Computed values

Within r2SCAN meta-GGA, CsRbNa2Cd2O4 (C2) is found to have an atomic volume of 19 Å3/atom.

Within HSE06 hybrid DFT, rhombohedral SnPbSe<sub>2</sub> (R3m, rhombohedral) is found to have a calculated direct band gap of 1.145 eV.

A Si substitutional on Ga (4-fold site) in orthorhombic Al<sub>4</sub>Ga<sub>3</sub>AgCa<sub>2</sub> (C222, orthorhombic) (sublattice concentration 1/9) was studied in PET-OMAD-S (machine-learned potential), where its substitutional energy equals 0.3 eV.

Within HSE06 hybrid DFT, the (100) surface of Cd4ZnS4Te (Imm2) (8.3 Å film) is found to have a calculated band gap of 1.8 eV.

A Sb substitutional on Mo in hexagonal AlMoTiN (P6<sub>3</sub>mc, hexagonal) (sublattice concentration 1/8) was studied in HSE06 hybrid DFT, where its N(E) within ~0.4 eV of E<sub>F</sub> equals 0.430 states/eV per atom.

Ta2AuAl (P4mm) was studied in MACE-MPA-0 (machine-learned potential) (remark: without LO-TO splitting), where its ω<sub>max</sub>(Γ) equals 290 cm⁻¹.

Within DFT (PBEsol), an isolated sheet of silicon monotelluride (SiTe) is found to have a calculated largest gap near E<sub>F</sub> of 0.431 eV and a calculated energy gap between occupied and unoccupied states of 0.431 eV.

a (010)-oriented monoclinic LuRb<sub>3</sub>F<sub>6</sub> surface (C2/m, monoclinic) (13.1 Å thick layer) was studied in HISS, where its E<sub>vac</sub> − E<sub>VBM</sub> equals 9.5 eV.

a (0001)-oriented rhombohedral Mo<sub>3</sub>Ta<sub>4</sub> surface (R-3m, rhombohedral) (19.6 Å thick layer) was studied in WC, where its N(E) within ~0.2 eV of E<sub>F</sub> equals 0.781 states/eV per atom.

Within HSE06 hybrid DFT, Hf substituting for In (site 2 of 2) in In2GaAs3 (R3) (1 in 8) (remark: doubtful: it includes the strain energy of another functional's geometry) is found to have a substitutional energy of 0.6 eV.

a (001)-oriented cubic CoAsTe surface (P2<sub>1</sub>3, cubic) (14.8 Å thick layer) was studied in DFT-LDA, where its electron affinity χ equals 4.8 eV.

tetragonal ordered Mg<sub>0.4</sub>Zn<sub>0.6</sub>S (I-4m2, tetragonal) was studied in r2SCAN meta-GGA, where its formation energy per atom equals -1.3 eV per atom.

monoclinic Ta<sub>2</sub>Zn<sub>3</sub>O<sub>8</sub> (C2/c, monoclinic) was studied in HSE06 hybrid DFT, where its unit-cell parameter a equals 8.866 Å, its lattice parameter b equals 8.433 Å, its c-axis lattice parameter equals 9.544 Å and its β (conventional cell) equals 115.7 degrees. In the lab, it shows a = 9.53, b = 8.39, c = 8.9 Å (on the paper's own axes).

orthorhombic PtNiV<sub>3</sub> (Cmcm, orthorhombic) was studied in DFT (PBEsol), where its atomic volume equals 13 Å3/atom.

Within DFT (PBEsol), a (010)-oriented orthorhombic La<sub>2</sub>OS<sub>2</sub> surface (Cmc2<sub>1</sub>, orthorhombic) (15.3 Å thick layer) is found to have a surface energy of 0.8 J/m².

trigonal NiHf<sub>6</sub>Te<sub>2</sub> (P31m, trigonal) was studied in AM05, where its N(E) within ~0.4 eV of E<sub>F</sub> equals 0.652 states/eV per atom.

Within r2SCAN meta-GGA, a W substitutional on Sc in hexagonal NbScC<sub>2</sub> (P6<sub>3</sub>/mmc, hexagonal) (sublattice concentration 1/8) is found to have a N(E) within ~0.4 eV of E<sub>F</sub> of 0.337 states/eV per atom.

a (311)-oriented cubic Co<sub>3</sub>Rh surface (Pm-3m, cubic) (4.3 Å thick layer) was studied in DFT (PBEsol), where its N(E) within ~0.2 eV of E<sub>F</sub> equals 1.257 states/eV per atom, its spin polarisation of the electronic states near the Fermi level equals -63.19 % and its highest spin magnetic moment among all atomic sites equals 1.955 μB.

A (111) slab of cesium uranium bromide (Cs₂UBr₆) (#225) (12.7 Å thick film) was studied in DFT (PBEsol) (remark: doubtful: the cells may be in different spin or electronic states, so their differences needn't come from the stated change), where its surface energy equals 0.0 J/m².

Br substituting for Te in Cu2ZnGeTe4 (I-4) (1 in 16) was studied in mBEEF (remark: doubtful: it includes the strain energy of another functional's geometry), where its substitutional energy equals 0.2 eV.

A neutral Ti-site vacancy (site 1 of 2) in rhombohedral MoVTi<sub>6</sub>C<sub>4</sub> (R3m, rhombohedral) (relative to the pure elements, supercell of 24 atoms) was studied in r²SCAN+SOC (remark: doubtful: it includes the strain energy of another functional's geometry), where its defect formation energy equals 4.2 eV.

A Sb substitutional on Hg in tetragonal AlHg<sub>2</sub>AgS<sub>4</sub> (I-42m, tetragonal) (sublattice concentration 1/8) was studied in HSE06 hybrid DFT, where its calculated largest gap near E<sub>F</sub> equals 1.316 eV and its calculated energy gap between occupied and unoccupied states equals 0.000 eV.

Within HSEsol, monoclinic Ni<sub>3</sub>Pt<sub>4</sub>Mo (C2/m, monoclinic) is found to have a N(E) within ~0.4 eV of E<sub>F</sub> of 0.365 states/eV per atom, a spin polarisation of the electronic states near the Fermi level of -3.66 % and a highest spin magnetic moment among all atomic sites of 1.325 μB.

Within r²SCAN+rVV10, the (100) surface of Ir3Rh (I4/mmm) (3.8 Å film) is found to have a vacuum work function of 5.6 eV.

Bi substituting for Mg in geikielite (MgTiO3) (R-3) (1 in 8) was studied in DFT (PBEsol), where its substitutional energy equals 5.7 eV.

trigonal Co<sub>3</sub>Ru (P-3m1, trigonal) was studied in SevenNet-0 (machine-learned potential), where its formation energy per atom equals 0.1 eV per atom.

orthorhombic dihafnium sulfide (Hf<sub>2</sub>S) (Cmcm, orthorhombic) was studied in r2SCAN meta-GGA (remark: doubtful: the average over energy may be far from the value at the Fermi level itself, and can even change the other way), where its N(E) within ~0.4 eV of E<sub>F</sub> equals 0.432 states/eV per atom.

Within r2SCAN meta-GGA, tetragonal AuNb (P4/mmm, tetragonal) is found to have a calculated band gap of 0.0 eV.

Within HSE06 hybrid DFT, tetragonal Ga<sub>3</sub>AuSc<sub>4</sub> (P4/mmm, tetragonal) is found to have a N(E) within ~0.2 eV of E<sub>F</sub> of 0.439 states/eV per atom.

Within r2SCAN meta-GGA, MgCd8 (I4/mmm) is found to have a N(E) within ~0.4 eV of E<sub>F</sub> of 0.343 states/eV per atom.

Within r2SCAN meta-GGA, K substituting for Sc (site 1 of 2) in Y3ScO6 (R-3) (1 in 4) is found to have a calculated largest gap near E<sub>F</sub> of 4.696 eV and a calculated energy gap between occupied and unoccupied states of 0.000 eV.

A Pb substitutional on Ga in monoclinic Ga<sub>2</sub>TiF<sub>8</sub> (C2/m, monoclinic) (sublattice concentration 1/6) was studied in r2SCAN meta-GGA, where its unit-cell parameter a equals 8.226 Å, its lattice parameter b equals 6.833 Å, its c-axis lattice parameter equals 5.641 Å, its mean dopant-site bond length (CN = 5) equals 2.394 Å and its relative variation of the volume per atom equals 8.635 %.